Simulation summary

- the gas-phase dissociative electron attachment e⁻ + OsOF4 → OsF4 + O⁻: B2GP-PLYP-D3(BJ)//ωB97X-D3(BJ) (remark: not checked against measurements; a ground state's spin is unsure) thermochemical threshold at 0 K 3.71 eV
- diamond cubic Si (Fd-3m), Tc on Si's site, charge 0, spin 1/2, about D2d symmetry, nucleus: Si with 4 Si at 2.35 to 2.36 Å, 3.87 Å from the atom with the most spin, mean of 8 alike: DD-PBE0 on HSE06 geometries (remark: the isotropic part lacks core polarization) isotropic part of the ²⁹Si hyperfine tensor -2.93 MHz, anisotropic part b of the silicon-29 hyperfine interaction (where A∥ = a + 2b) -0.77 MHz
- wurtzite GaN (P63mc), Zr on Ga's site, charge +1: r²SCAN (remark: such values missed their lab check, which had only other elements) mean initial-state Ga 2p binding energy shift of 6 atoms at 3.2 Å from the defect centre, relative to the pristine crystal 0.47 eV, mean initial-state Ga 2p binding energy shift of 6 atoms at 3.3 Å from the defect centre, relative to the pristine crystal 0.47 eV
- S replacing Mo at the (103)[010] STGB in C11b MoSi2, area per solute atom of 0.99 nm²: r²SCAN (remark: not checked against measurements) ΔW_sep per solute atom (Rice-Wang), as-cleaved solute site, negative for embrittlement -5.18 eV, change in work of separation per unit area (solute left in its as-cleaved position) -0.84 J/m^2, segregation energy at the free surface without solute redistribution after cleavage, zero at a substitutional site in bulk MoSi2 (negative = segregates) -6.35 eV
- amorphous oxide with a metal composition of In:Ga:Zn = 1:1:2, O atom (bonded to 2 In and 1 Ga at 1.84 to 2.22 Å), undefected host, quenched structure no. 4: r²SCAN (remark: such values missed their lab check; a learned potential made the glass) ¹⁷O quadrupolar coupling constant C_Q 4.12 MHz, η (EFG) 0.33
- elementary step CCHCH(O)CCC* + * → CCCCHO* + CHC* on Ru(10-11): harmonic transition-state theory on optB88-vdW//rev-vdW-DF2 (remark: the same calculation in rev-vdW-DF2 missed its lab check on barriers) log10 k_fwd (s⁻¹) at 200 °C 6.5, log10 k_fwd (s⁻¹) at 300 °C 7.7, log10 k_fwd (s⁻¹) at 400 °C 8.6, log10 of the reverse rate coefficient in s⁻¹ per surface site at 300 °C, for unit coverages of the reacting species 0.6
- surface reaction cyclo[CH(SiI2)CHCHCHCH]* → (C5H5)* + SiI2* over the Si-terminated (10-12) plane of NbSi2: harmonic transition-state theory on optB88-vdW//rev-vdW-DF2 (remark: the same calculation in rev-vdW-DF2 missed its lab check on barriers; the surface itself rearranges; further bonds break past the saddle) log10 of the reverse rate coefficient in s⁻¹ per surface site at 300 °C, for unit coverages of the reacting species 7.1
- V_O–H complex near the a-HfO2/a-InGaZn4O7 interface, depth in a-InGaZn4O7 = 1.8 Å, relative to interface 1: HSE (remark: one site in one model; a lower structure may be missing; the passivant doesn't stay bonded at the defect; not checked against measurements) reaction energy of passivation with H2 as the atomic reservoir, EF at midgap of amorphous InGaZn4O7 (negative if exothermic) -1.68 eV
- electron-impact cracking of RhOBr gas to RhO⁺ + Br + 2e⁻: ωB97M-V//ωB97X-D3(BJ) (remark: not checked against measurements) thermochemical threshold at 0 K 11.24 eV
- β-Si3N4(0001) terminated with 6.0 NH2 and 6.0 NH groups per nm², reaction N-H* + Hf(NEt2)4 → N-Hf(NEt2)3* + HNEt2 (first ligand exchange), 1.50 nm² simulation cell: HSE06-D3(BJ)//r2SCAN+rVV10 (remark: not checked against measurements) adsorption energy before reaction, E(adsorbed) − E(separated) -1.03 eV, overall reaction energy, from separated reactants to separated products -0.73 eV, ΔE_rxn from the separated reactants to the separated products, at the most favourable site found -0.78 eV, reaction energy from separated reactants to adsorbed products, before desorption -0.07 eV
- a-SiO2 with a surface OH coverage of 4.1 per nm², reaction O-H* + Ru(tmm)(CO)3 → O-Ru(CO)3(tmm·H)* (Ru(tmm)(CO)3 = tricarbonyl(trimethylenemethane)ruthenium) at a full inhibitor layer of (tert-butyl)(dimethylamino)dimethylsilane (bound by SiMe2(tBu)(NMe2) + H* → SiC6H15* + C2H7N; 2.1 per nm²), less one molecule per cell,, supercell area 1.45 nm², p_gas = 10 Pa: transition-state theory on ωB97M-V//r2SCAN+rVV10 (remark: not checked against measurements; from a constrained structure, not a true saddle; one patch of a glass that a learned potential made; the slab has a lower form; with estimated vibrations) Arrhenius activation energy of the reaction from the adsorbed state at 250 °C 1.25 eV, log10 k_fwd (k_fwd in s⁻¹, adsorbed reactant) at 250 °C -0.1, log10 of the backward rate constant (s⁻¹) at 250 °C 2.0, log₁₀ of the forward reaction rate per surface site (s⁻¹) at 250 °C, back reaction ignored -7.4
- gaseous Zr(SiMe3)Cl3, name: trichloro(trimethylsilyl)zirconium: ωB97M-V//ωB97X-D3(BJ) cation relaxation energy (E_relaxed − E_neutral geometry) -0.63 eV, change in anion energy upon geometry optimization from the neutral structure -0.48 eV
- bare Ag(111) substrate, ordered monolayer of the phosphonic acid C10H6F17O3P (R-PO(OH)2 → RPO3H* + ½ H2, R = 1H,1H,2H,2H-perfluorodecyl): rev-vdW-DF2 (remark: not checked against measurements; a small difference, which magnifies errors) differential reaction energy per molecule from 2.32 to 2.78 molecules/nm² (negative = favorable) -2.0 eV, differential reaction energy per molecule from 2.78 to 3.47 molecules/nm² (negative = favorable) -1.8 eV
- CaNiIn4 (Cmcm), axes a < c < b: r²SCAN cell parameter a 4.407 Å, cell length b 16.646 Å, c-axis lattice parameter 7.325 Å [observed: a = 4.401, b = 16.549, c = 7.294 Å (diffraction, on the paper's own axes)]
- amorphous In-Ga-Zn oxide (In:Ga:Zn = 3:2:1), O atom (bonded to 3 In and 1 Ga; 2.77 Å from the defect) at an O vacancy holding one H (charge +1; as H on metal; the missing O was bonded to 3 In and 1 Ga; nearest metals Ga at 2.1 Å, In at 2.2 Å, In at 2.3 Å, In at 2.6 Å and Zn at 3.6 Å): r²SCAN (remark: such values missed their lab check; a learned potential made the glass; the sign means little, as η is near 1) ¹⁷O quadrupolar coupling constant C_Q 1.87 MHz, η (EFG) 0.90
- wurtzite BeO (P63mc), interstitial H, charge -1, no free-carrier scattering, 1e20 defects/cm³: HSE06 (partly with r2SCAN force constants) + T-matrix and Boltzmann transport (remark: the same calculation in r2SCAN missed its lab check on dopants that give free carriers; the defect's scattering is probably a little low) lattice thermal conductivity perpendicular to the c axis at 300 K 205 W/m-K, κL ∥ c at 300 K 213 W/m-K
- gaseous GaCl2(OAc): PBE0-D3(BJ) dipole moment of the molecule, μ 3.94 D, ε_HOMO -9.13 eV, theoretical energy difference between the LUMO and the HOMO 8.04 eV, ZPE 143.2 kJ mol⁻¹, S⦵(298 K) 410 J/(mol K), strongest infrared absorption peak, harmonic wavenumber 1541 cm⁻¹
- bare (0001)-oriented α-Al2O3 substrate, ordered monolayer of the sulfonic acid C8H18O3S (R-SO3H → RSO3* + H*, R = octyl, H* on a surface anion), packing density 3.41 molecules/nm², 2 per supercell: r2SCAN+rVV10 on rev-vdW-DF2 geometries (remark: not checked against measurements) reaction energy per molecule relative to the uncoated surface and gas-phase molecules (negative = favorable) -3.59 eV
- H interstitial in amorphous Ga-Zn-O (Ga:Zn = 5:1), simulation cell of 174 atoms, sample ID 4, Fermi level at the conduction band bottom, energies vs. ½H2: HISS (remark: a learned potential made the glass; not checked against measurements) formation energy at the most stable site in charge state +1 -0.07 eV, ΔEf(q = -1) at the lowest-energy site, with q = -1 limited to the hydride -0.02 eV
- SiH2Cl(ads) → SiHCl(ads) + H(ads) on the Ir(111) surface: rev-vdW-DF2 (remark: the saddle is mainly another motion than the bond's breaking) transition-state Si–H bond length for the bond being broken 1.51 Å, magnitude of the TS imaginary frequency with the slab atoms held fixed 125 cm⁻¹, q_Bader(ads) at the TS 0.48 e, ΔZPE‡ (forward) -0.02 eV
- elementary step CH3NC(CH2)N* + * → CH2NC(CH2)N* + H* on NiSi2(111) with Si termination: RPBE//rev-vdW-DF2 activation barrier relative to the adsorbed reactant 1.24 eV
- intermediate along the protonolysis pathway AlCl3(g) + N2H4(g) → Al(NH2NH)Cl2(g) + HCl(g), singlet, whose only reacting bonds are the old H-N and the new Al-N, off the path: PW6B95-D3(BJ)//ωB97X-D3(BJ) (remark: not checked against measurements) H − H(separated reactants) at 298 K 6.5 kJ mol⁻¹
- amorphous oxide with a metal composition of In:Ga:Zn = 4:2:3, O atom (bonded to 2 In and 1 Zn at 1.90 to 2.19 Å), undefected host, quenched structure no. 3: r2SCAN with semicore states (remark: such values missed their lab check; a learned potential made the glass) ¹⁷O quadrupolar coupling constant C_Q 3.95 MHz
- wurtzite Zn0.67Mg0.33O with 4.17% Ca on the cation sublattice, cell and ions relaxed to zero stress, single Zn30Mg16Ca2O48 SQS cell: r2SCAN+rVV10 mean Born effective charge of Zn, ⊥ c 2.01 e, average Born effective charge of Zn along the c axis 2.05 e, mean Born effective charge of Mg, ⊥ c 1.88 e, average Born effective charge of Mg along the c axis 1.96 e, mean Born effective charge of Ca, ⊥ c 2.22 e, average Born effective charge of Ca along the c axis 2.30 e